[DFT (PBEsol)] BaCaTi2O6 (Amm2, orthorhombic): formation enthalpy = -3.22 eV per atom
[DFT (PBE)] CoPt2Ni2Si4 (P3m1, trigonal): N(E) within ~0.2 eV of E_F = 0.491 states/eV per atom
[DFT (PBEsol)] elpasolite caesium silver indium chloride, under uniaxial strain of +2% in the [111] direction (remark: doubtful): ε_s = 10.1
[DFT (PBEsol)] MnN (Fm-3m) (remark: not the ground state; doubtful): polycrystalline Young's modulus (Hill) = 393.6 GPa, C11 = 499.1 GPa, C12 = 128.6 GPa, ν_VRH = 0.240, polycrystalline longitudinal elastic wave velocity v_l = 8.178 km s⁻¹
[DFT (r2SCAN)] WTaCSi (R3m): formation enthalpy = -0.10 eV per atom
[r2SCANh] CdHgV2O7 (C2): calculated electronic band gap = 3.13 eV
[revTPSS] tausonite (strontium titanium trioxide): volume per atom = 12.1 Å^3/atom [observed: volume 11.91 Å³/atom (diffraction)]
[PET-OMat-S (machine-learned potential)] SnSi3C2Ge2 (Cm, monoclinic): volume per atom = 17.0 Å^3/atom